First-principles data

GaZn2PN4 in I-42m by HSE06 with spin-orbit coupling where it matters, over all directions → conduction-band effective mass 0.32 mₑ
Ir4RuTe6Se4 (401) in C2/m by r2SCAN+rVV10 → work function 5.15 eV
ReWCaKO8 in I-4 by r²SCAN → formation energy from the elements -2.44 eV per atom
2H-GaS by r2SCAN+D4 → computed lowest direct bandgap 2.23 eV [expt.: smallest direct gap 3.05 eV]
Bi3InSb6 in R-3m by r2SCAN+rVV10 → net transport spin polarization along the majority-spin direction 0.00 %, rms group velocity of electrons at the Fermi energy 11.90 10⁵ m/s, ω_p,min over all directions 7.49 eV, ρλ product 10.9 10⁻¹⁶ Ω m², minimum ρλ over the transport axes 10.9 10⁻¹⁶ Ω m², ρλ along the worst axis 10.9 10⁻¹⁶ Ω m²
Zr2N2Te in P6_3/mmc by HSE06 → net magnetization 0.00 μB/atom
MAX-phase GaTi2N (10-12) by r²SCAN → work function 3.56 eV
MoGaO4 in I4_1md by r2SCAN+U → net magnetization 0.00 μB/atom
Al3Mo4Ti in Im-3m by r²SCAN → atomic volume 15.2 A^3/atom
Ru2Ta3 in P4/nmm by r²SCAN → K_0 254 GPa
SrSbO2Br in Cmcm by r²SCAN → K_0 47 GPa
Al2Mg2O5 in P-3m1 by r²SCAN → mass density 3.32 g cm⁻³, ΔE vs. competing phases 133 meV per atom, cohesion energy 5.82 eV per atom
GdLuO3 in R3c, (11-20) surface by r²SCAN → specific surface energy 1.38 J m⁻²
VNbTiO6 in Cm by HSE06, on the structure from r2SCAN, of the electrons alone, at long wavelengths → birefringence δ 0.091, index of refraction (n) 2.395
Na9Li3Fe6P8O32 in R3 by r2SCAN+U → atomic volume 12.9 A^3/atom
Ti2BeB3 in Imm2 by r²SCAN → r2SCAN resistivity of a square wire of width 8 nm at 300 K 21.3 μΩ cm
MgSi2C2 in P6_3/mmc by HSE06 → atomic volume 11.2 A^3/atom
hexagonal WC in P-6m2, (21-30) surface by PBEsol → specific surface energy 4.23 J m⁻² [expt.: WC (P-6m2): mean surface energy 2.8 J/m²]
scheelite-type WSrO4 by r²SCAN → formation energy from the elements -2.89 eV per atom [expt.: formation enthalpy -393 kcal/mol, or -2.84 eV/atom (298 K)]
Sn2CdBeP4 in I-4 by HSE06 → computed lowest direct bandgap 1.61 eV, computed band-gap energy (incl. SOC) 1.58 eV, mass density 4.47 g cm⁻³, ΔE vs. competing phases 35 meV per atom
Fe2TiO5 in Pbcn by r2SCAN+U → net magnetization 0.00 μB/atom
ordered W0.5Mo0.5Te2 (0001) in P-6m2 by r2SCAN+rVV10 → specific surface energy 0.19 J m⁻²
Mo2SiTeSe5 in P2 by an independent-particle absorption spectrum (r2SCAN+rVV10, shifted to HSE06's gap) → computed absorption onset offset E_onset − E_g 0.00 eV, birefringence at a wavelength of 589 nm 1.059, real refractive index (589 nm) 3.51
MnTa (110) in Pm-3m, spin polarisation off by r²SCAN → specific surface energy 3.32 J m⁻²
NbTaZnO6 in P1 by HSE06 → net magnetization 0.00 μB/atom
AlN in Fm-3m by a symmetry test for piezoelectricity → highest piezoelectric coupling k² for thickness-longitudinal vibration 0.0 %, largest d_33 over all crystal orientations 0.0 pC/N, abs(d_33) 0.0 pC/N, maximum longitudinal piezoelectric constant e_33 0.00 C/m2, maximum e31,f 0.00 C/m2, highest longitudinal piezoelectric g constant 0.0 mV m/N
pyrochlore Hf2La2O7 by r²SCAN → lattice contribution to the thermal conductivity at 300 K, maximized over direction (Boltzmann equation, r2SCAN functional) 2.92 W/mK, lattice heat conductivity over linear thermal expansivity (λ_lat/α) at 300 K with the r2SCAN functional 0.32 MW/m
Zn2AuInTe4 in I-4 by Boltzmann equation in r2SCAN → relative coherence contribution to the lattice thermal conductivity at 300 K (BTE, r2SCAN) 10.57 %, ratio of κ_L in the most conductive direction to that in the least conductive at 300 K (Boltzmann transport, r²SCAN) 1.14, lattice thermal conductivity along the least conductive direction at 300 K (BTE, r2SCAN) 0.91 W/mK, r2SCAN BTE mode-averaged phonon linewidth normalized by frequency at 300 K 5.02 %, average lattice thermal conductivity at 300 K from the Boltzmann transport equation with r2SCAN 1.00 W/mK
Rh2CuAgO4 in P-3m1 by r2SCAN+U → mass density 7.77 g cm⁻³, ΔE vs. competing phases 64 meV per atom
HgNbTi2B4 in P-6m2 by r²SCAN → formation energy from the elements -0.78 eV per atom
NbCu2CsTe4 in C2, temperature: 300 by r2SCAN+rVV10 → lattice contribution to the thermal conductivity at 300 K, maximized over direction (Boltzmann equation, r2SCAN functional) 0.99 W/mK, mean κ_lat at 300 K with no phonon–isotope scattering (r2SCAN phonon BTE) 0.64 W/mK, four-phonon contribution to the total scattering rate of heat-carrying phonons at 300 K (BTE, r2SCAN) 15.6 %, mean free path above which phonons carry half of the heat at 300 K (Boltzmann transport, r²SCAN) 14.7 nm, κ_lat along the a axis at 300 K from the phonon Boltzmann equation in r2SCAN 0.33 W/mK, b-axis lattice thermal conductivity at 300 K from the Boltzmann transport equation with r2SCAN 0.99 W/mK
TlCuCdS2 in I-4m2 by r²SCAN → mass density 6.60 g cm⁻³, ΔE vs. competing phases 117 meV per atom, cohesion energy 3.01 eV per atom